Calculated properties

| compound | space group | system | functional | remark | result | lab value |
|---|---|---|---|---|---|---|
| ordered RuGe₀.₅Si₀.₅ | P2₁ | - | PBEsol | - | lattice constant a 4.757 Å; cell length b 4.764 Å; lattice parameter c 4.771 Å; D_calc 9.303 g/cm3; ⟨dNN⟩ 2.416 Å; lattice parameter β (conventional cell) 90.89 ° | - |
| Si₇GeC₃Sn₃ | Cm | - | PBE | - | N(E) within ~0.4 eV of EF 0.137 states/eV per atom | - |
| gamma-gallium monoselenide | - | 2D form, 3-layer | PBE+D3(BJ) | - | EA 4.07 eV | GaSe (phase not stated): electron affinity = 3.35 eV |
| GeSi₃C₃Sn | Pmm2 | neutral C vacancy defect (Vac_C) (3-fold site), calculated in a cell of 32 atoms | PBE+D3(BJ) | - | N(E) within ~0.4 eV of EF 0.170 states/eV per atom | - |
| body-centered cubic molybdenum | - | (001) slab, film thickness 11.1 Å | r²SCAN | doubtful: it includes the strain energy of another functional's geometry | specific surface energy 3.51 J/m^2 | Mo (Im-3m): mean surface energy = 1.96 J/m² (solid at melting point) |
| SnGe₅ | P3m1 | - | PBEsol | - | N(E) within ~0.2 eV of EF 0.070 states/eV per atom | - |
| Hf₂ZrTiO₈ | Cmmm | neutral antisite Ti on the Hf sublattice (Ti_Hf), relative to the pure elements, supercell of 24 atoms | MACE-MPA-0 (machine-learned potential) | - | E_form 1.81 eV | - |
| W₂CoNi | Pmmm | - | LDA | - | lattice constant a 2.628 Å; cell length b 3.654 Å; lattice parameter c 5.248 Å; D_calc 15.99 g/cm3; ⟨dNN⟩ 2.601 Å; mean W–neighbor distance (12 nearest neighbors) 2.612 Å | - |
| Sc₂InGaO₆ | R3 | Sn-for-Ga substitution (Sn_Ga), site fraction 1/4 | LDA | doubtful: it includes the strain energy of another functional's geometry | substitution energy E_sub 2.47 eV | - |
| elemental iron (Fe) | Fm-3m | - | PET-OMat-S (machine-learned potential) | - | atomic volume 10.3 Å^3/atom | Fe (Im-3m): volume = 11.70 Å³/atom (8 K, diffraction) |
| CdInAlO₄ | R3m | - | RPBE | - | theoretical largest energy gap near the Fermi level 1.060 eV; theoretical ε(lowest unoccupied) − ε(highest occupied) 1.060 eV | - |
| Fe₄Ni₃PdB₈ | Cm | - | MACE-MPA-0 (machine-learned potential) | - | G_VRH 89.81 GPa; Hill Young's modulus EH 237.0 GPa; frequency of the highest optical mode at Γ in the computed cell 687.8 cm^-1; mixing enthalpy with respect to Pmn21 FeNiB₂ and Pmn21 FePdB₂ 17.11 meV per atom | - |
| SnGe4SiN8 | C2/m | neutral Si-on-Ge antisite (6-fold site), 28-atom cell | HSE06@PBE | - | theoretical largest energy gap near the Fermi level 2.770 eV; theoretical ε(lowest unoccupied) − ε(highest occupied) 2.770 eV | - |
| ZnGa2S2Se2 | Cmm2 | neutral H interstitial, 28-atom cell, from the pure elements | MACE-MPA-0 (machine-learned potential) | - | E_form 0.31 eV | - |
| TiTa₇Al₂C₆ | P3m1 | - | r2SCAN+rVV10 | - | N(E) within ~0.4 eV of EF 0.244 states/eV per atom | - |
| ZrGa2-type TiAl₂ | - | neutral Al vacancy defect (Vac_Al) (site 3 of 3), calculated in a cell of 36 atoms | r²SCAN | - | N(E) within ~0.4 eV of EF 0.511 states/eV per atom | - |
| PtSeTe | - | 2D form | PBEsol | - | effective mass of electrons 0.91 m_e | - |
| ZrGeSi2N4O2 | P1 | - | MACE-MPA-0 (machine-learned potential) | - | bulk elastic modulus 86 GPa | - |
| Y2O3 | R-3c | (0001) surface, 7.5 Å film | WC | - | EA 0.83 eV | Y2O3 (Ia-3): electron affinity = 1.84 eV |
| In₂SbI | - | 2D form | PBE+rVV10L | doubtful | EA 3.92 eV | - |
| ordered Sn₀.₃₇₅Si₀.₆₂₅ | R3m | In-for-Sn substitution (In_Sn) (site 1 of 3), site fraction 1/12 | WC | doubtful: it includes the strain energy of another functional's geometry | substitution energy E_sub 0.52 eV | - |
| MgCd2Zn3O6 | Cm | - | HSE06+D3(BJ) | - | theoretical largest energy gap near the Fermi level 2.047 eV; theoretical ε(lowest unoccupied) − ε(highest occupied) 2.047 eV | - |
| MgAl₂N₂ | R-3m | (11-20) slab, film thickness 7.6 Å | PBE | - | EA 3.40 eV | - |
| Cd₃HgSeTe₃ | R3m | Cl-for-Se substitution (Cl_Se), site fraction 1/4 | LDA | - | lattice constant a 9.007 Å; lattice parameter c 10.99 Å; doped-site bond distance d_avg, averaged over the 4 nearest neighbours 2.898 Å; volumetric strain based on volume per atom 1.455 % | - |
| MgO | I4/mmm | neutral Mg vacancy, under -1.2% of biaxial strain in the (001) plane, 32-atom cell | PBE | - | theoretical largest energy gap near the Fermi level 4.715 eV; theoretical ε(lowest unoccupied) − ε(highest occupied) 0.000 eV | undoped MgO (rock-salt, Fm-3m): band gap = 7.8 eV (approximate) |
| platinum disulphide (PtS₂) | P-3m1 | 2D form, 1-layer | optB88-vdW | - | effective mass of electrons 0.39 m_e | - |
| La₂Ni₂I | P-6m2 | (11-20) slab, film thickness 6.1 Å | PBEsol | - | specific surface energy 1.01 J/m^2 | - |
| zinc gallium oxide (ZnGa₂O₄) | I4₁/amd | Mn-for-Zn substitution (Mn_Zn), site fraction 1/4 | PBEsol | - | theoretical largest energy gap near the Fermi level 0.738 eV; theoretical ε(lowest unoccupied) − ε(highest occupied) 0.560 eV | - |
| ordered InTe₀.₅Se₀.₅ | R3m | - | PET-MAD-S 1.6+D3(BJ) (machine-learned potential) | - | E_f -0.55 eV/atom | - |
| AuIn₂ | Fm-3m | (111) slab, film thickness 3.8 Å | PET-OMat-S (machine-learned potential) | - | specific surface energy 0.40 J/m^2 | - |
| ZrTiSi2 | Pmn21 | - | LDA | - | atomic volume 15.6 Å^3/atom | - |
| MoReS₂Se₂ | P2₁/m | 2D form, 1-layer | PBE+D3(BJ) | - | N(E) within ~0.2 eV of EF 0.476 states/eV per atom | - |